Calculated properties

Zn₇Pd(O₂)₈ (space group R-3)
functional: harmonic phonons (r²SCAN, with PBEsol+U's Born charges)
r2SCAN frequency of the lowest optical mode at Γ (negative values denote imaginary frequencies): 125 1/cm
largest vibrational wavenumber at the Brillouin-zone centre (r2SCAN, LO shift omitted): 872 1/cm
lowest r2SCAN phonon frequency at zone-boundary points q = G/2 (negative if imaginary): 90 1/cm
phonon ω_min (r2SCAN, negative if imaginary, else 0): 0 1/cm
maximum phonon frequency (r2SCAN): 872 1/cm
mean vibrational frequency from the r²SCAN functional: 354 1/cm

beta-manganese dioxide (space group P4₂/mnm)
functional: B3LYP
net magnetic moment μ: 0.00 μ_B/atom

zinc-blende beryllium oxide
functional: HSE06 hybrid DFT
calculated E_gap: 8.68 eV
lab value: BeO (wurtzite, P63mc): band gap = 10.6 eV

AsTeSe₄ (space group C2/m), (310) surface
functional: r²SCAN+D4
remark: perhaps lowered by a distortion
E_surf: 0.20 J/m2

Ti₁₅VO₂₄ (space group P1)
functional: r²SCAN+U
volume: 10.8 Å3/atom

BaSrMgTeO₆ (space group F-43m)
functional: r2SCAN meta-GGA
ρ: 6.08 g/cm^3
energy above the convex hull of competing phases: 10 meV/atom
crystal binding energy relative to isolated atoms: 5.01 eV per atom

Sn6SiO8 (space group F-43m)
functional: HSE06 hybrid DFT
calculated E_gap: 2.07 eV

palladium sulfite (space group C2/m)
functional: r²SCAN+rVV10
volume: 14.1 Å3/atom

MgCdGe₂As₄ (space group I-4), Fe interstitial (Feᵢ)
functional: r²SCAN+rVV10, against HSE06's band edges
depth of the donor charge transition level from the CBM: 0.10 eV
energy separation between the deepest defect level and the nearest band edge: 0.24 eV

HgAu₄Ge₂S₇ (space group Cc), (110) surface
functional: r2SCAN meta-GGA
remark: perhaps lowered by a distortion
E_surf: 0.17 J/m2

delafossite copper scandium oxide (space group R-3m)
functional: HSE06 hybrid DFT
calculated E_gap: 3.60 eV
lab value: optical gap = 3.88 eV (3-layer polytype, powder, UV-vis absorption spectra)

MnCu₄₈Sn₁₅ (space group Fmm2)
functional: r2SCAN meta-GGA
volume: 13.9 Å3/atom

sodium cyanate (space group R3m)
functional: r2SCAN meta-GGA
net magnetic moment μ: 0.00 μ_B/atom

Cd₂InBi₅ (space group Cm), (110) surface
functional: RPBE
remark: perhaps lowered by a distortion
E_surf: 0.15 J/m2

MgO (space group Fm-3m)
functional: r2SCAN meta-GGA
volume: 9.3 Å3/atom
lab value: volume = 9.34 Å³/atom (296 K, diffraction)

Sc₃In₂Te₆ (space group C2/m)
functional: r²SCAN+rVV10, for its lowest face
surface energy: 0.25 J/m2
work function: 4.43 eV

LiCa₇V₈O₁₆ (space group C2/m)
functional: r2SCAN meta-GGA
E_form: -2.69 eV per atom

NbRh (space group P4/mmm)
functional: r2SCAN meta-GGA
E_form: -0.45 eV per atom

NiIrSi (space group F-43m)
functional: r2SCAN meta-GGA
E_form: -0.59 eV per atom

Y₃GaO₆ (space group Cmc2₁)
functional: HSEsol
net magnetic moment μ: 0.00 μ_B/atom

Ge₂Sb₂Te₄S (space group P-3m1)
functional: HSE06+D3
volume: 26.6 Å3/atom

Ti4Hg2N (space group Fd-3m)
functional: DFT (PBEsol)
net magnetic moment μ: 0.00 μ_B/atom

TaMn₃Ni₁₂ (space group P4/mmm)
functional: r2SCAN meta-GGA
ρ: 9.55 g/cm^3
energy above the convex hull of competing phases: 8 meV/atom
crystal binding energy relative to isolated atoms: 4.82 eV per atom
N(EF): 0.55 per eV per atom

uranyl divanadate (space group P2₁/c)
functional: HSE06 hybrid DFT
E_form: -2.91 eV per atom

Sc₂OsSn (space group Fm-3m)
functional: r²SCAN+rVV10
E_form: -0.48 eV per atom

In₃GaO₆ (space group R-3)
functional: r2SCAN meta-GGA
ρ: 6.93 g/cm^3
energy above the convex hull of competing phases: 19 meV/atom
crystal binding energy relative to isolated atoms: 4.57 eV per atom

rubidium tetraperoxomolybdate(VI) (space group P2₁/c)
functional: HSE06 hybrid DFT
calculated min. direct gap: 3.32 eV

YCrSbO₆ (space group P-31c)
functional: r²SCAN+U
ΔG(*OH): 1.02 eV
overpotential for the oxygen evolution reaction (OER): 0.88 V
reaction Gibbs energy ΔG of the OH-to-O step: 1.11 eV
absolute difference between 1.6 eV and the free energy change of the OH-to-O step: 0.49 eV

Ba₂Pd₁₀H (space group Cmm2)
functional: RPBE
remark: +0.57 eV and +0.21 eV on other faces
O adsorption energy (RPBE): 0.22 eV

Cs6CaTe4 (space group P63mc)
functional: r²SCAN+rVV10
B0: 10 GPa

YTiSbO₆ (space group Pna2₁)
functional: r2SCAN meta-GGA
volume: 11.7 Å3/atom

NiGaGe (space group F-43m), (331) surface, nonmagnetic calculation
functional: r2SCAN meta-GGA
E_surf: 1.22 J/m2